DFT results

crystal & space group & method & volume per atom [Å^3/atom] & expt. \\
\hline
Bi$_{2}$Se$_{3}$ & No. 164 & r2SCAN+rVV10 & 30 & Bi2Se3 (R-3m): volume 28.38 Å³/atom (diffraction) \\